Crystal  Symmetry  Functional  Remark  Result  expt.
tetragonal Sc₂Mg₂CuAuZn₂  P4̄m2  r²SCAN  -  avg. Bader charge (Sc) 1.49 e; avg. Bader charge (Mg) 1.56 e; avg. Bader charge (Cu) -1.60 e; avg. Bader charge (Au) -2.14 e; avg. Bader charge (Zn) -1.18 e  -
Cs3GdO3  C2/m  r2SCAN+rVV10  -  energy above the convex hull 52 meV/atom; cohesive energy 4.28 eV atom⁻¹; mass density 5.41 g cm⁻³  -
cubic Nb₆VRh  Pm3̄  r²SCAN  -  interband part of Im ε(ω) at a photon energy of 0.5 eV 111; interband part of Im ε(ω) at a photon energy of 0.75 eV 78; interband part of Im ε(ω) at a photon energy of 1 eV 70; interband part of Im ε(ω) at a photon energy of 1.25 eV 57; interband part of Im ε(ω) at a photon energy of 1.5 eV 45; interband part of Im ε(ω) at a photon energy of 2 eV 36  -
trigonal RbVBr₃  P3̄c1  r2SCAN+U+rVV10  -  electron effective mass in the ab plane 22 m_0; electron effective mass along c 15 m_0  -
cubic Fr₂LiLuI₆  Fm3̄m  r2SCAN+rVV10  -  maximum iodine nuclear quadrupole resonance (NQR) frequency 97.3 MHz  -
tetragonal YZnAsO  P4/nmm  r2SCAN + spin-orbit coupling  -  valence-band spin splitting 0.00 meV; valence-band spin-splitting strength αv 0.00 eV Å; magnitude of the conduction-band spin splitting 0.00 meV; linear spin-splitting coefficient of the conduction band 0.00 eV Å  -
Mg7PtGe2  P3m1  r²SCAN  metallic, and in good metals electrons carry most of the heat  B/G 1.73; longitudinal elastic wave velocity (vl) 5.08 km s⁻¹; speed of sound (transverse waves) 2.90 km s⁻¹; average speed of sound 3.22 km s⁻¹; Debye characteristic temperature 352 K; κph,min 0.81 W/m·K  -
monoclinic FePaV₂O₈  Cm  r2SCAN+U  -  average volume per atom 13.8 A^3/atom  -
cubic BaPaO₃  Pm3̄m  r²SCAN  -  incompressibility 125 GPa  -
monoclinic SrLa₂YSe₄  P2/m  r2SCAN+rVV10  -  elastic constant C46 26.4 GPa  -
tetragonal LiWPt₆  P4/mmm  r²SCAN  -  W 5d contribution to N(EF) in states per eV per W atom 0.43; Pt 5d contribution to N(EF) in states per eV per Pt atom 0.56  -
MgHf2Ga2  P4/mbm  r²SCAN  -  absolute value of eQV_zz/h at the hafnium nucleus 1214 MHz; maximum hafnium nuclear quadrupole resonance (NQR) frequency 248 MHz; Vzz at the Ga nucleus -2.27 ×10²¹ V/m²; η of the EFG at Ga 0.42; absolute value of eQV_zz/h at the gallium nucleus 9.37 MHz; maximum gallium nuclear quadrupole resonance (NQR) frequency 4.82 MHz  -
tetragonal La₅InGa₄  P4/mmm  r²SCAN  -  bare Drude plasma energy 3.26 eV; minimum Drude plasma frequency over polarization directions 2.86 eV; energy of the lowest plasmon mode 12.35 eV; −ε1/ε2 at 633 nm 0.12; absorptance averaged over the solar spectrum in the opaque limit 37 %; light transmittance τv of a 10 nm layer 18 %  -
monoclinic LiTl₃U₂Se₆  C2/m  HSE06  -  computed Eg 1.71 eV  -
BaSc4Al5  P4/mmm  r²SCAN  -  Ba 5p orbital occupancy per atom 5.9; DOS-weighted average of E − EF over occupied Ba 5p states -14.06 eV; Sc 3d orbital occupancy per atom 2.0; DOS-weighted average of E − EF over occupied Sc 3d states -1.83 eV; Al 3p orbital occupancy per atom 2.4; DOS-weighted average of E − EF over occupied Al 3p states -2.44 eV  -
tetragonal BaFe₂CmO₅  P4/mmm  r2SCAN+U  -  enthalpy of formation -2.51 eV atom⁻¹  -
tetragonal TaP  I4₁md  r²SCAN  -  Vzz at the Ta nucleus -3.11 ×10²¹ V/m²; η of the EFG at Ta 0.02; absolute value of eQV_zz/h at the tantalum nucleus 239 MHz; maximum tantalum nuclear quadrupole resonance (NQR) frequency 51.1 MHz; Vzz at the P nucleus 0.90 ×10²¹ V/m²; η of the EFG at P 0.06  field gradient asymmetry 0.423 (for Ta, at 4.2 K, by nuclear quadrupole resonance, on a powder)
monoclinic Fe₂Ni₃Pd₂  C2/m  r²SCAN  -  plasma frequency ωp 5.34 eV; Fermi-surface rms average of vF 4.42 ×10⁵ m/s; ρ·λ 11.1 ×10⁻¹⁶ Ω m²; smallest principal plasma frequency 4.78 eV; Drude plasma energy (maximum over directions) 5.89 eV; product of bulk resistivity and mean free path (ρ0λ) along the optimal axis 9.19 ×10⁻¹⁶ Ω m²  -
rhombohedral CaAg₃F₁₂  R3̄c  r²SCAN  -  avg. Bader charge (Ag) 1.59 e; avg. Bader charge (Ca) 1.71 e; avg. Bader charge (F) -0.54 e  -
monoclinic C₃H₄CdIN₃S  P2₁/c  r2SCAN+rVV10  -  pressure coefficient of the band gap dE_g/dP 19.4 meV/GPa; computed slope of Eg versus the natural logarithm of volume -0.23 eV; computed derivative of the smallest direct gap with respect to ln V -0.23 eV; bulk modulus under hydrostatic loading 11.7 GPa  -
orthorhombic BaAg₂InGa  Imm2  r²SCAN  -  In 5p orbital occupancy per atom 2.5; DOS-weighted average of E − EF over occupied In 5p states -2.40 eV; Ga 4s orbital occupancy per atom 1.3; DOS-weighted average of E − EF over occupied Ga 4s states -6.21 eV; Ga 4p orbital occupancy per atom 2.7; DOS-weighted average of E − EF over occupied Ga 4p states -2.26 eV  -
monoclinic Sr₃Cr₂HfO₉  C2  r2SCAN+U  -  m*_DOS (electrons) 17 m_0; effective conduction band density of states (300 K) 1.7e+21 cm^-3; gap to the next-higher conduction band in the same spin channel 0.01 eV; hole effective mass 4.5 m_0; DOS effective mass m*_DOS (holes) 8.6 m_0; NV (300 K) 6.4e+20 cm^-3  -
monoclinic Ba₃Au₄Sb₂  C2/m  r2SCAN+rVV10  -  Bader volume averaged over Ba sites 26.9 Å^3; Bader volume averaged over Au sites 29.9 Å^3; Bader volume averaged over Sb sites 33.7 Å^3  -
BaZn2InSn  P4/nmm  r²SCAN  -  density of states at the Fermi energy 0.34 per eV per atom  -